monoclinic CrAu₇Bi [Cm, #8] by r²SCAN -> calculated energy gap 0.00 eV
monoclinic ruthenium diselenide [P2₁/m, #11] by r2SCAN+rVV10 -> calculated energy gap 0.16 eV [expt.: RuSe2 (Pa-3): band gap 0.76 eV (single crystal, optical absorption)]
Cu2ZrO3 [P-1] by r²SCAN -> calculated energy gap 0.74 eV
monoclinic GaSi₃N₅ [Pm, #6] by r²SCAN -> calculated energy gap 1.48 eV